| Crystal | Space group | System | Theory | Remark | Result | expt. |
|---|---|---|---|---|---|---|
| monoclinic Ba2Ca4Si3GeO14 | Pm | - | DFT-LDA | - | calculated minimum direct band gap 3.742 eV | - |
| C28H20N2O4 | C2/c | at 3 GPa | HSE06+D3(BJ) | - | calculated minimum direct band gap 1.853 eV | - |
| trigonal PbZn7O8 | P3m1 | under biaxial strain of +4.5% in the (0001) plane | DFT-LDA | - | calculated minimum direct band gap 1.958 eV | - |
| monoclinic Cd2TaN3 | C2/m | +2.4% [100] uniaxial strain | HSE | - | calculated minimum direct band gap 2.233 eV; E_strained − E_unstrained 4.694 meV/atom; tension-positive uniaxial stress 4.894 GPa | - |
| coronene (C24H12) | - | at 2 GPa | r²SCAN+D3(BJ) | - | calculated minimum direct band gap 2.529 eV | C24H12 (P21/c): optical gap 2.8 eV (film, 100 nm, electron energy-loss spectroscopy) |
| trigonal YHfTaO6 | P-31c | - | PBE0 | - | calculated minimum direct band gap 6.595 eV | - |
| wurtzite ZnSe | P63mc | +3% uniaxial strain along [11-20] | r²SCANh | - | calculated minimum direct band gap 2.336 eV | unstrained ZnSe (wurtzite, P63mc): band gap 2.8 eV (0 K, direct) |
| monoclinic C14H8S2 | P21/c | - | GW (G₀W₀@PBEsol) | - | calculated minimum direct band gap 4.275 eV | optical gap 3.25 eV (powder, absorption edge in diffuse reflectance) |
| orthorhombic LaLu2TaO7 | Cmcm | under biaxial strain of +1.5% in the (001) plane | SCAN+rVV10 | - | calculated minimum direct band gap 4.060 eV | - |
| CO2 | Pa-3 | - | DFT-LDA | - | calculated minimum direct band gap 6.879 eV | - |
| monoclinic InSbSe2 | C2/m | - | sX-LDA | - | calculated minimum direct band gap 0.651 eV | - |
| monoclinic SrMg3PbN4 | Cm | - | CAM-B3LYP | - | calculated minimum direct band gap 4.244 eV | - |
| monoclinic Al3Ga3S6TeSe2 | Cm | under biaxial strain of +1% in the (001) plane | BLYP+D3(BJ) | - | calculated minimum direct band gap 0.768 eV | - |
| C10H5Cl2NO2 | P-1 | - | HSE06+D3 | - | calculated minimum direct band gap 3.910 eV | - |
| triclinic C30H36Br2N2S4 | P-1 | - | TM | - | calculated minimum direct band gap 0.628 eV | - |
| monoclinic CuBi2S3F | P21/m | uniaxial ε_[010] = +2%, ε⊥ = 0 | r²SCAN-L | doubtful: the gap is so narrow that the bands may be crossed or inverted | calculated minimum direct band gap 0.214 eV | - |